Simulation summary

HSE06 with spin-orbit coupling gives mercury monoxide [F4̄3m] a band gap by HSE06 with spin-orbit coupling of 0.15 eV and an inversion energy by HSE06 (negative if inverted) of -1.09 eV.
r²SCAN predicts that RbI2 [P-1] (remark: or more) has an electron mass in the heaviest direction of 50 mₑ and a hole mass in the heaviest direction of 50 mₑ.
a calculation of effective masses (r2SCAN on HSE06's structure, without spin-orbit coupling) predicts that chalcopyrite copper indium disulfide [I4̄2d] has a hole mass in the lightest direction of 1.01 mₑ, a hole mass in the heaviest direction of 1.06 mₑ, a holes' distance to the next band at their edge of 0.04 eV, an electrons' least distance to the next band, among the states near their edge of 1.86 eV, a holes' least distance to the next band, among the states near their edge of 0.00 eV and a distance from the electrons' edge to the other spin's of 0.00 eV. In experiments on it, the hole mass is 1.3 m_e (roquesite, Hall effect).
a calculation of effective masses (r2SCAN on HSE06+D3's structure, without spin-orbit coupling) gives WO2Br2 [Cc] a mean hole mass of 1.29 mₑ, a density-of-states mass of the electrons of 2.02 mₑ, an electron mass in the lightest direction of 0.36 mₑ, an electrons' distance to the next band at their edge of 0.36 eV, a density-of-states mass of the holes of 3.98 mₑ and a hole mass in the lightest direction of 0.66 mₑ.
r2SCAN+rVV10 gives trimercury dioxide sulfate [R3m] a volume of 14.8 Å³ per atom. Measurements on Hg3O2(SO4) (P31) find a volume of 14.37 Å³/atom (diffraction).
Boltzmann equation in PET-OMat, on a structure that the potential relaxed and DFT didn't gives neodymium digermanate [P2₁/c] (temperature: 300) a mean lattice thermal conductivity at 300 K by the Boltzmann equation in a learned potential of 2.10 W/(m K), a lattice thermal conductivity in its best direction at 300 K by the Boltzmann equation in a learned potential of 2.45 W/(m K), a lattice thermal conductivity in its worst direction at 300 K by the Boltzmann equation in a learned potential of 1.82 W/(m K), a ratio of the best direction's lattice thermal conductivity to the worst's at 300 K by the Boltzmann equation in a learned potential of 1.35, a mean lattice thermal conductivity with one isotope of each element at 300 K by the Boltzmann equation in a learned potential of 2.11 W/(m K) and a mean width of the phonons, as a share of their frequency, at 300 K by the Boltzmann equation in a learned potential of 2.4 %.
r2SCAN, harmonic predicts that stannite-type Cu₂HgSnS₄ (element: Cu) has a lowest optical phonon at Γ (negative if imaginary) by r2SCAN of 45 cm⁻¹, a highest phonon at Γ without the LO shift by r2SCAN of 343 cm⁻¹, a lowest phonon among the waves that double the cell (negative if imaginary) by r2SCAN of 32 cm⁻¹, a most imaginary phonon (negative, or 0 if there is none) by r2SCAN of 0 cm⁻¹, a top of the phonon spectrum by r2SCAN of 351 cm⁻¹ and a mean phonon frequency by r2SCAN of 178 cm⁻¹.
r2SCAN+rVV10 predicts that KLiBr2 [Cmcm] has a calculated band gap of 5.07 eV.
r2SCAN+rVV10 predicts that indium tantalum sulfide (InTaS₂) [P6₃/mmc] has a share of sunlight that a flat surface absorbs of 57 %, a plasmonic quality −ε1/ε2 at 633 nm of 0.00, a reflectance at 633 nm of 34 %, a transmittance of daylight through a film 10 nm thick of 45 %, a contrast of the reflectance between polarisations at 633 nm of 12 points and a ratio of the second-greatest to the greatest of the three principal plasma energies of 1.
r2SCAN+rVV10 predicts that CsCu2I3 [Cmcm] has a density of 5.23 g/cm³, an energy above competing phases of 6 meV/atom and a cohesive energy of 2.96 eV/atom. When CsCu2I3 (Cmcm) is measured, the density is 5.01 g/cm³ (single crystal).
r²SCAN gives Li₃Cu₂SbO₆ [C2/c] a density of 5.26 g/cm³, an energy above competing phases of 32 meV/atom and a cohesive energy of 4.23 eV/atom.
a fit to the RPA's screening (on r2SCAN's bands) gives GeSeS [Cc] an inverse range of the screening of 1.18 Å⁻¹.
r²SCAN gives GaAsP₂O₈ [P1] a volume of 13.9 Å³ per atom.
phonons alone in r2SCAN, at 300 K gives Ta3C2 [R-3m] a mean free path of electrons at 300 K in r2SCAN of 9.5 nm.
PBEsol with the coupling to phonons gives the Sc-Nb-Ru compound ScNbRu₂ [Fm3̄m] a Sommerfeld coefficient γ of 1.27 mJ/(mol K²).
r²SCAN gives calcium palladium germanide (Ca₅Pd₆Ge₆) [Im3̄m] a formation energy of -0.82 eV per atom.
r2SCAN+rVV10 predicts that Ba3AsBr3 [P2/m] has a change of the mean refractive index with pressure of 53.31 10⁻³ per GPa and a largest stress-optic coefficient of 72.54 per TPa.
r²SCAN predicts that lutetium tantalum nitride (LuTaN₂) [R3m] has a density of 13.60 g/cm³ and a cohesive energy of 7.07 eV/atom.
r2SCAN+rVV10 gives RbHIBr [Ima2] a magnetic moment of 0.00 μB per atom.
r²SCAN predicts that scandium zirconium silicide (Sc₂Zr₃Si₃) [P6₃/mcm] has a volume of 19.1 Å³ per atom.
r2SCAN+rVV10 gives RbBrCl₂ [Pnma] a magnetic moment of 0.00 μB per atom.
r²SCAN predicts that yttrium palladium hydride (YPd₃H) [Pm3̄m] has a volume of 14.2 Å³ per atom.
HSE06 predicts that RhReAs₂Te₂ [P2₁2₁2] has a calculated band gap of 0.41 eV.
r²SCAN predicts that rubidium metazirconate [Cmc2₁] has a volume of 19.6 Å³ per atom.